Compound  Symmetry  Case  Functional  Remark  Result  measured
cobalt aluminide  R-3m, No. 166  -  DFT-PBE  -  atomic volume 13.0 Å³ per atom  -
ScInO3  R32, No. 155  (0001)-plane biaxial strain: -4.5%, cell clamped out of plane  MACE-MPA-0 (machine-learned potential)  -  energy difference ΔE with respect to the unstrained lattice 71.07 meV/atom; avg. in-plane stress (+ = tension) -22.09 GPa  -
SnGeO2  Pmn21  -  hybrid DFT (HSE06)  -  calculated Eg 2.09 eV  -
NiAs-type molybdenum mononitride  P63/mmc, No. 194  -2% (0001) biaxial strain  PET-OMAD-S (machine-learned potential)  -  energy difference ΔE with respect to the unstrained lattice 15.12 meV/atom; avg. in-plane stress (+ = tension) -13.02 GPa  -
PbSnO3  R3m  -  MACE-MPA-0 (machine-learned potential)  -  atomic volume 14.4 Å³ per atom  PbSnO3 (Fd-3m): volume = 15.39 Å³/atom (diffraction)
In2AlGaTe6  P1  -  MACE-MPA-0 (machine-learned potential)  -  lowest ω_opt(Γ) (< 0 if imaginary) 27.69 cm⁻¹  -
Zr3Al  Pm-3m, No. 221  -  DFT-PBEsol  doubtful  mean carrier speed at the Fermi energy 3.212 10⁵ m/s  -
rock-salt MgS  Fm-3m  -  DFT-PBE  without LO-TO splitting  ω_max(Γ) 226 cm⁻¹  highest zone-centre phonon = 240 cm⁻¹ (infrared spectroscopy)